First-principles data

the learned potential PET-OMATPES, at its own relaxed structure and not DFT's predicts that CaPd5C3 [No. 147] has a volume V after geometry optimisation with a machine-learned force field of 13.91 Å³ per atom, an E_f (MLIP energies, MLIP-relaxed geometries) of -0.190 eV atom⁻¹ and a MLIP energy above competing phases (MLIP-relaxed structures) of 64 meV/atom.
DFT-r2SCAN gives La3Mg3PtSi2 [P-62m] a mass density of 5.67 g cm⁻³, a cohesive energy (E_coh) of 4.32 eV atom⁻¹ and an electronic density of states at the Fermi level N(EF) of 0.636 per eV per atom.
DFT-HSE06 predicts that V3O4 [I41/amd] has a highest magnetic moment on any atom of 1.81 μB, a Js of 0.00 T and a lowest energy among non-FM spin configurations, referenced to FM of -86 meV per magnetic atom.
DFT-r2SCAN gives Sc5C2 [No. 164] (remark: the magnetic order is undecided) a highest magnetic moment on any atom of 0.44 μB, a Js of 0.08 T, an abs((N_↑ − N_↓)/(N_↑ + N_↓)) at EF of 31 % and a lowest energy among non-FM spin configurations, referenced to FM of 0.0 meV per magnetic atom.
DFT-r2SCAN predicts that ZrW [No. 166] has a mass density of 11.46 g cm⁻³, an energy relative to competing phases of 29 meV/atom, a cohesive energy (E_coh) of 6.90 eV atom⁻¹ and an electronic density of states at the Fermi level N(EF) of 0.59 per eV per atom.
DFT-r2SCAN gives Ni7B [No. 63] an average volume per atom of 9.9 Å³ per atom.
PBEsol+DMFT at 600 K with a fixed double counting gives CrNiSi [No. 62] (double counting: fixed, bands: pbesol, kelvin: 600) a percentage of magnetic-ion-derived states at the poorer edge of the DMFT gap Eg, reported as 0 if Eg is zero or set by a wide band of 0.00 %.
DFT-r2SCAN gives TiIrP [No. 216] a magnetic moment per atom of 0.00 μB per atom.
DFT-r2SCAN gives CoP2 [No. 205] a computed band gap of 0.00 eV. Experimentally, CoP2 (P21/c) has a band gap of 0.34 eV (powder, temperature dependence of resistivity).
DFT-PBEsol gives Ti2BS [P63/mmc] a magnetic moment per atom of 0.00 μB per atom.
r²SCAN+rVV10 gives NiAgZnBi2 [No. 1] a formation enthalpy of -0.05 eV atom⁻¹.
PBEsol+DMFT at 600 K with a fixed double counting gives K4MgTi4Te9 [No. 156] (double counting: fixed, kelvin: 600) a percentage of magnetic-ion-derived states at the poorer edge of the DMFT gap Eg, reported as 0 if Eg is zero or set by a wide band of 0.00 %.